Computed values

PET-OMAD-S (machine-learned potential) run on W3NbO8 in P2/m finished: G_VRH = 124.9 GPa, Hill-averaged Young's modulus = 325.3 GPa
PET-OMAD-S (machine-learned potential) run on SnCd2S2Se in P3m1 finished: G_VRH = 13.56 GPa, Hill-averaged Young's modulus = 35.19 GPa, C11 = 73.17 GPa, C12 = 48.72 GPa, C13 = 7.65 GPa, C33 = 31.34 GPa
PET-OMat-S (machine-learned potential) run on Na9Si4 in Cmcm finished: G_VRH = 9.90 GPa, Hill-averaged Young's modulus = 25.46 GPa, Poisson's ratio (Voigt–Reuss–Hill average) = 0.286, vL (polycrystal) = 4.437 km s⁻¹, transverse acoustic velocity vT in polycrystalline form = 2.430 km s⁻¹, elastic-constant Debye temperature TD = 278.4 K
SevenNet-0 (machine-learned potential) run on LaCa2SiP in P4mm finished: G_VRH = 7.91 GPa, Hill-averaged Young's modulus = 22.07 GPa, C11 = 53.76 GPa, C12 = 16.48 GPa, C13 = 32.57 GPa, C33 = 48.69 GPa
PET-OMAD-S (machine-learned potential) run on ZrNbSiGe in Pmm2 finished: G_VRH = 43.36 GPa, Hill-averaged Young's modulus = 117.1 GPa, Poisson's ratio (Voigt–Reuss–Hill average) = 0.351, vL (polycrystal) = 5.234 km s⁻¹, transverse acoustic velocity vT in polycrystalline form = 2.510 km s⁻¹, elastic-constant Debye temperature TD = 325.6 K
PET-MAD-S 1.6 (machine-learned potential) run on CdBeSSe in Pmm2 finished: G_VRH = 30.63 GPa, Hill-averaged Young's modulus = 79.90 GPa, Poisson's ratio (Voigt–Reuss–Hill average) = 0.304, vL (polycrystal) = 4.840 km s⁻¹, transverse acoustic velocity vT in polycrystalline form = 2.568 km s⁻¹, elastic-constant Debye temperature TD = 310.8 K
PET-OMat-S (machine-learned potential) run on cubic SrHfO3 in Pm-3m finished: G_VRH = 97.83 GPa, Hill-averaged Young's modulus = 244.3 GPa, C11 = 336.0 GPa, C12 = 75.24 GPa, C44 = 80.62 GPa, Poisson's ratio (Voigt–Reuss–Hill average) = 0.249; vs measured: SrHfO3 (orthorhombic perovskite, Pnma): shear modulus = 87.9 GPa (ceramic, 298 K, 91% dense, ultrasonic pulse-echo); SrHfO3 (perovskite, Pnma): Young's modulus = 220 GPa (polycrystal, 91% dense)
PET-OMat-S (machine-learned potential) run on Mg2Co3Fe3C2 in P4mm finished: G_VRH = 95.98 GPa, Hill-averaged Young's modulus = 238.3 GPa, C11 = 326.4 GPa, C12 = 68.29 GPa, C13 = 66.28 GPa, C33 = 328.3 GPa
r²SCAN run on cinnabar-type CdTe in P3221, on the lattice of HgTe finished: G_VRH = 17.33 GPa, Hill-averaged Young's modulus = 45.00 GPa, C11 = 56.98 GPa, C12 = 21.98 GPa, C13 = 28.92 GPa, C33 = 63.56 GPa; vs measured: unstrained CdTe (F-43m): shear modulus = 14.2 GPa, Young's modulus = 35.9 GPa (ceramic, 298 K, hot pressed)
SevenNet-l3i5 (machine-learned potential) run on W3ZrSi5 in Cm finished: G_VRH = 57.98 GPa, Hill-averaged Young's modulus = 157.3 GPa, Poisson's ratio (Voigt–Reuss–Hill average) = 0.357, vL (polycrystal) = 5.216 km s⁻¹, transverse acoustic velocity vT in polycrystalline form = 2.460 km s⁻¹, elastic-constant Debye temperature TD = 333.6 K
PET-OMAD-S (machine-learned potential) run on Sn2Si3Ge5 in R3m finished: G_VRH = 30.51 GPa, Hill-averaged Young's modulus = 78.60 GPa, Poisson's ratio (Voigt–Reuss–Hill average) = 0.288, hardness (Vickers, empirical estimate) = 4.607 GPa, vL (polycrystal) = 4.649 km s⁻¹, transverse acoustic velocity vT in polycrystalline form = 2.537 km s⁻¹
GFN1-xTB (tight binding) run on wurtzite InAs in P63mc finished: G_VRH = 14.79 GPa, Hill-averaged Young's modulus = 40.59 GPa, C11 = 73.53 GPa, C12 = 44.27 GPa, C13 = 37.72 GPa, C33 = 90.90 GPa; vs measured: InAs (F-43m): shear modulus = 28 GPa, Young's modulus = 74 GPa
PET-OMat-S (machine-learned potential) run on AgCo2Rh in P3m1 finished: G_VRH = 64.53 GPa, Hill-averaged Young's modulus = 170.6 GPa, C11 = 278.3 GPa, C12 = 126.5 GPa, C13 = 92.17 GPa, C33 = 263.0 GPa
PET-MAD-S 1.6+D3(BJ) (machine-learned potential) run on GeC in F-43m, on the lattice of SiC finished: G_VRH = 183.7 GPa, Hill-averaged Young's modulus = 469.5 GPa, C11 = 500.4 GPa, C12 = 279.1 GPa, C44 = 258.0 GPa, Poisson's ratio (Voigt–Reuss–Hill average) = 0.278
Stillinger-Weber (force field) run on ZnHgSeTe in R3m finished: G_VRH = 19.12 GPa, Hill-averaged Young's modulus = 51.44 GPa, C11 = 77.14 GPa, C12 = 41.48 GPa, C13 = 42.45 GPa, C33 = 94.35 GPa
MACE-MPA-0 (machine-learned potential) run on AlYN2 in P3m1 finished: G_VRH = 83.68 GPa, Hill-averaged Young's modulus = 217.3 GPa, C11 = 304.1 GPa, C12 = 139.9 GPa, C13 = 82.89 GPa, C33 = 399.3 GPa
CHGNet 0.3.0 (machine-learned potential) run on cubic NbBaO3 finished: G_VRH = 49.30 GPa, Hill-averaged Young's modulus = 132.3 GPa, C11 = 231.2 GPa, C12 = 93.18 GPa, C44 = 39.27 GPa, Poisson's ratio (Voigt–Reuss–Hill average) = 0.342
SevenNet-0 (machine-learned potential) run on Pb2ZrTiO6 in P4/mmm finished: G_VRH = 74.56 GPa, Hill-averaged Young's modulus = 194.3 GPa, C11 = 261.6 GPa, C12 = 127.3 GPa, C13 = 104.3 GPa, C33 = 281.3 GPa; vs measured: PbZr0.5Ti0.5O3 (alloy): shear modulus = 30 GPa (ceramic, sample possibly porous)
PET-OMat-S (machine-learned potential) run on AuInSb2 in P3m1 finished: G_VRH = 6.90 GPa, Hill-averaged Young's modulus = 19.64 GPa, C11 = 50.36 GPa, C12 = 38.69 GPa, C13 = 35.74 GPa, C33 = 69.97 GPa
PBE+D3(BJ) run on Sb2Te3 in R-3m finished: G_VRH = 25.19 GPa, Hill-averaged Young's modulus = 62.57 GPa, C11 = 80.61 GPa, C12 = 20.55 GPa, C13 = 28.19 GPa, C33 = 52.68 GPa; vs measured: shear modulus = 18 GPa (polycrystal, 300 K, resonant ultrasound), Young's modulus = 45 GPa (polycrystal, 300 K, resonant ultrasound)
MACE-MPA-0 (machine-learned potential) run on Al5Ga5C6As2 in P3m1 finished: G_VRH = 38.30 GPa, Hill-averaged Young's modulus = 103.6 GPa, C11 = 164.6 GPa, C12 = 93.69 GPa, C13 = 83.95 GPa, C33 = 206.7 GPa
PET-MAD-S 1.6 (machine-learned potential) run on InBiN2 in P4/mmm finished: G_VRH = 83.98 GPa, Hill-averaged Young's modulus = 212.6 GPa, C11 = 261.0 GPa, C12 = 94.24 GPa, C13 = 96.42 GPa, C33 = 267.4 GPa
PET-OMat-S (machine-learned potential) run on B2 CuSc in Pm-3m finished: G_VRH = 36.69 GPa, Hill-averaged Young's modulus = 96.34 GPa, C11 = 117.9 GPa, C12 = 69.85 GPa, C44 = 48.74 GPa, Poisson's ratio (Voigt–Reuss–Hill average) = 0.313
MACE-MPA-0 (machine-learned potential) run on CaSnO2S in P4/mmm finished: G_VRH = 46.20 GPa, Hill-averaged Young's modulus = 115.4 GPa, C11 = 253.8 GPa, C12 = 84.92 GPa, C13 = 31.14 GPa, C33 = 63.13 GPa
SevenNet-l3i5 (machine-learned potential) run on CoPtSi4 in P4/mmm finished: G_VRH = 35.45 GPa, Hill-averaged Young's modulus = 99.21 GPa, C11 = 226.0 GPa, C12 = 111.7 GPa, C13 = 151.5 GPa, C33 = 198.5 GPa
Stillinger-Weber (force field) run on HgCd2SeTe2 in I-4m2 finished: G_VRH = 20.48 GPa, Hill-averaged Young's modulus = 53.46 GPa, C11 = 74.76 GPa, C12 = 26.81 GPa, C13 = 35.31 GPa, C33 = 67.69 GPa
SevenNet-l3i5 (machine-learned potential) run on SnTiPb2O6 in P4/mmm finished: G_VRH = 78.86 GPa, Hill-averaged Young's modulus = 201.9 GPa, C11 = 261.6 GPa, C12 = 93.14 GPa, C13 = 98.63 GPa, C33 = 274.6 GPa
SevenNet-0 (machine-learned potential) run on Ta2FeScO8 in Imm2 finished: G_VRH = 83.32 GPa, Hill-averaged Young's modulus = 217.4 GPa
MACE-MPA-0 (machine-learned potential) run on TiNbS4 in P-4m2 finished: G_VRH = 10.88 GPa, Hill-averaged Young's modulus = 31.56 GPa, C11 = 128.2 GPa, C12 = 116.5 GPa, C13 = 78.06 GPa, C33 = 147.1 GPa
r²SCAN+D3(BJ) run on Li3P in Fm-3m finished: G_VRH = 44.21 GPa, Hill-averaged Young's modulus = 102.2 GPa, C11 = 76.46 GPa, C12 = 35.91 GPa, C44 = 73.96 GPa
MACE-MPA-0 (machine-learned potential) run on SrCoSO in Cmcm (remark: not the ground state) finished: G_VRH = 30.11 GPa, Hill-averaged Young's modulus = 78.40 GPa
PBE+D3(BJ) run on GeSnSe4 in P-3m1 finished: G_VRH = 18.68 GPa, Hill-averaged Young's modulus = 47.99 GPa, C11 = 106.8 GPa, C12 = 35.60 GPa, C13 = 22.55 GPa, C33 = 30.35 GPa